Calculated properties

LDA predicts that Al₇Ag [Pmmm] has a V/N of 16.0 Å3/atom.
PET-MAD-S 1.6 (machine-learned potential) gives SnY₂CaC [P4/mmm] a V/N of 23.7 Å3/atom.
r2SCAN+D4 gives ordered Cd₀.₆Hg₀.₄S₀.₈Te₀.₂ [Imm2] (at a pressure of 2 GPa) a V/N of 26.2 Å3/atom.
rev-vdW-DF2 predicts that In2AlGaS2Se2 [Pm] has a V/N of 26.1 Å3/atom.
SevenNet-l3i5 (machine-learned potential) predicts that Ag2MgSiTe4 [I-42m] has a V/N of 32.2 Å3/atom.
r²SCAN predicts that DyCu4In [F-43m] has a V/N of 15.5 Å3/atom.
r²SCAN predicts that ordered In₀.₇₅Ga₀.₂₅P₀.₇₅As₀.₂₅ [Cm] (-1.2% (001) biaxial strain) has a V/N of 24.6 Å3/atom.
LDA predicts that KSr2O6I [R-3] (+1.5% biaxial strain in the (11-20) plane) (remark: doubtful: the cells may differ in a second way, such as a distortion that only some of them made, so their differences needn't come from the stated change) has a V/N of 15.0 Å3/atom.
WC predicts that A15 IrV₃ has a V/N of 13.4 Å3/atom. Experimentally, it has a volume of 13.70 Å³/atom (diffraction).
SOGGA11-X gives YTlGeI6 [P312] a V/N of 45.0 Å3/atom.
HSEsol gives ZnAuPd [Cm] a V/N of 14.9 Å3/atom.
r2SCAN+rVV10 predicts that Bi₂AgCuO₄ [C2/m] has a V/N of 17.1 Å3/atom.
LAK predicts that NiNbGe [I4/mmm] has a V/N of 14.8 Å3/atom.
BEEF-vdW predicts that VNbTaSi₆ [P2] has a V/N of 14.0 Å3/atom.
r2SCAN+rVV10 predicts that Al₃Ag₂La [P6/mmm] has a V/N of 19.6 Å3/atom.
MACE-MPA-0 (machine-learned potential) gives RhFe₂Ta [I4/mmm] a V/N of 13.9 Å3/atom.
r²SCAN gives Ti₆N [P3̄1m] (+0.5% (0001) biaxial strain) a V/N of 15.5 Å3/atom.
rVV10 gives SiGeBi2Se6 [P31m] a V/N of 28.6 Å3/atom.
HSE predicts that Bi₂Au₃KRb₂ [R3̄m] (at a pressure of 2 GPa) has a V/N of 31.5 Å3/atom.
BEEF-vdW predicts that CaCsP [P4/nmm] (+0.5% (001) biaxial strain) has a V/N of 36.1 Å3/atom.
vdW-DF3-opt2 predicts that Ta2WSnS8 [P3m1] has a V/N of 19.7 Å3/atom.
PET-OMat-S (machine-learned potential) gives Ag6Au2TeSe3 [R3] a V/N of 23.8 Å3/atom.
LDA predicts that ordered Ba₀.₅Ca₀.₅Au₂Si₂ [Cmmm] has a V/N of 19.3 Å3/atom.
r²SCAN gives GaZrSc₂O [P4/mmm] a V/N of 16.6 Å3/atom.